{"formula": "ScZrRuRh", "sg": "F-43m, #216", "xc": "PET-OMat-S (machine-learned potential)", "volume per atom [Å³ per atom]": 17.2}
{"formula": "CaLiYIn", "sg": "F-43m, #216", "xc": "MS2", "density of states within about 0.2 eV of the Fermi energy [states/eV per atom]": 0.610, "average v_F [10⁵ m/s]": 3.835}
{"formula": "MoPd4", "sg": "R-3m, #166", "xc": "MEAM (force field)", "remark": "without LO-TO splitting", "ω_max(Γ) [cm-1]": 261}
{"formula": "BaYPt2", "sg": "Amm2, #38", "xc": "r2SCAN+rVV10", "remark": "doubtful: it includes the strain energy of another functional's geometry", "enthalpy of formation [eV per atom]": -0.95}
{"formula": "PbAgO2", "sg": "P4/mmm, #123", "xc": "hybrid DFT (HSE06)", "remark": "without LO-TO splitting", "ω_max(Γ) [cm-1]": 528}
{"formula": "TaNi5", "sg": "F-43m, #216", "case": "+1.2% uniaxial strain along [111]", "xc": "DFT (r2SCAN)", "density of states within about 0.2 eV of the Fermi energy [states/eV per atom]": 0.698, "elastic strain energy [meV/atom]": 1.646, "tension-positive uniaxial stress [GPa]": 3.787}
{"formula": "SrTaO2", "sg": "C2/m", "xc": "DFT-PBEsol", "enthalpy of formation [eV per atom]": -1.93}
{"formula": "CaCo2SiSb", "sg": "I4mm, #107", "case": "+2.4% biaxial strain in the (001) plane", "xc": "DFT (r2SCAN)", "(001) out-of-plane strain [%]": -2.437}
{"formula": "FrBrCl", "sg": "C2/m, #12", "case": "at 4 GPa", "xc": "DFT-PBEsol", "lowest ω_opt(Γ) (< 0 if imaginary) [cm-1]": 21.13, "mean high-frequency relative permittivity": 4.205, "static refractive index n(0) averaged over directions": 2.051}
{"formula": "LaIr2B2N", "sg": "I4/mmm, #139", "xc": "HSE03", "volume per atom [Å³ per atom]": 12.7}
{"formula": "HfPtCu2", "sg": "P4/mmm, #123", "xc": "BEEF-vdW", "enthalpy of formation [eV per atom]": -0.32}
{"formula": "Hf2Pd3Ag", "sg": "P4mm", "case": "+1% uniaxial strain along [001]", "xc": "DFT-PBEsol", "lowest ω_opt(Γ) (< 0 if imaginary) [cm-1]": 79.13}
{"formula": "CsO2F2", "sg": "C2/m, #12", "xc": "AM05", "remark": "doubtful: the average over energy may be far from the value at the Fermi level itself, and can even change the other way", "density of states within about 0.2 eV of the Fermi energy [states/eV per atom]": 1.088}
{"formula": "LaW2Al4", "sg": "I4/mmm", "xc": "WC", "enthalpy of formation [eV per atom]": -0.21}
{"formula": "Mg3Cu2In", "sg": "P4/mmm, #123", "xc": "DFT (r2SCAN)", "remark": "doubtful: the k-mesh, or the interpolation on it, may be too coarse; without LO-TO splitting", "ω_max(Γ) [cm-1]": 262}
{"formula": "Ce2PdZnO6", "sg": "R-3, #148", "xc": "DFT (r2SCAN)", "lowest ω_opt(Γ) (< 0 if imaginary) [cm-1]": 66.46}
{"formula": "Y2Rh3Cu", "sg": "R-3m, #166", "xc": "DFT-PBEsol", "volume per atom [Å³ per atom]": 16.8}
{"formula": "GaAl2P3", "sg": "Immm", "xc": "HSE03", "density of states within about 0.2 eV of the Fermi energy [states/eV per atom]": 0.365}
{"formula": "InSbCl6", "sg": "P312, #149", "xc": "HSE06+D3", "remark": "without LO-TO splitting", "ω_max(Γ) [cm-1]": 267}
{"formula": "Ba4CaSe5", "sg": "I4/mmm, #139", "xc": "DFT-PBEsol", "K_0 [GPa]": 41}
{"formula": "Al7PAs4Sb2", "sg": "R3m, #160", "xc": "DFT (r2SCAN)", "remark": "doubtful", "c-axis component of the lattice thermal conductivity tensor at 300 K [W m⁻¹ K⁻¹]": 21.08}
{"formula": "half-Heusler ZrIrSb", "case": "-1.2% biaxial strain in the (001) plane", "xc": "hybrid DFT (HSE06)", "theoretical E_g^dir [eV]": 2.526, "lab value": "unstrained ZrIrSb (F-43m): smallest direct gap = 1.9 eV (powder, diffuse reflectance)"}
{"formula": "magnesium metastannate (MgSnO3)", "sg": "P21/m, #11", "xc": "DD-RSH-CAM", "theoretical E_g [eV]": 5.13, "lab value": "MgSnO3 (phase not stated): optical gap = 3.38 eV (film, direct allowed, spray-deposited from 1:1 Mg:Sn solution, annealed at 500 C, Tauc plot)"}
{"formula": "MgTiGa2", "sg": "P4/mmm, #123", "case": "-0.8% uniaxial strain along [001]", "xc": "DFT (r2SCAN)", "average transverse strain [%]": 0.208}
{"formula": "InGa3AlAs5", "sg": "R3m, #160", "xc": "SevenNet-l3i5 (machine-learned potential)", "single-crystal elastic constant C44 [GPa]": 25.05, "ν_VRH": 0.289, "estimated Vickers hardness (empirical correlation) [GPa]": 4.224, "longitudinal sound speed in the polycrystalline material [km s⁻¹]": 4.420, "S-wave velocity of the polycrystalline material [km s⁻¹]": 2.406, "elastic Debye temperature θ_D [K]": 273.5}
{"formula": "Cd2Pt3Si", "sg": "R-3m", "xc": "hybrid DFT (HSE06)", "remark": "without LO-TO splitting", "ω_max(Γ) [cm-1]": 317}
{"formula": "MgCdAs4", "sg": "P2221, #17", "case": "2 + 2 superlattice", "xc": "DFT (r2SCAN)", "effective mass of electrons [m0]": 0.27}
{"formula": "stannite Ag2CdSnS4", "xc": "PET-MAD-S 1.6+D3(BJ) (machine-learned potential)", "remark": "without LO-TO splitting", "ω_max(Γ) [cm-1]": 329}
{"formula": "MgLaAu2Zn2", "sg": "P-3m1, #164", "xc": "DFT-PBEsol", "single-crystal elastic constant C33 [GPa]": 101.6, "single-crystal elastic constant C44 [GPa]": 6.19, "ν_VRH": 0.406}
{"formula": "TiS", "sg": "P63/mmc", "case": "-2.4% biaxial strain in the (10-10) plane", "xc": "vdW-DF3-opt1", "theoretical E_g [eV]": 0.00}
{"formula": "silicon (Si)", "sg": "C2/m, #12", "case": "+4.5% biaxial strain in the (001) plane", "xc": "DFT (r2SCAN)", "unit-cell edge length a [angstrom]": 14.45, "cell length b [angstrom]": 4.021, "lattice parameter c [angstrom]": 6.172, "calculated density [g/cm³]": 2.096, "average nearest-neighbour interatomic distance [angstrom]": 2.359, "shortest bond length from Si to its first coordination sphere [angstrom]": 2.311, "lab value": "unstrained Si (α): density = 2.33 g/cm³ (298 K)"}
{"formula": "YTeBr", "sg": "Pmmn, #59", "case": "-1% biaxial strain in the (001) plane", "xc": "DFT (LDA)", "elastic strain energy [meV/atom]": 2.076, "average of the two in-plane principal stresses (tension taken as positive) [GPa]": -1.048}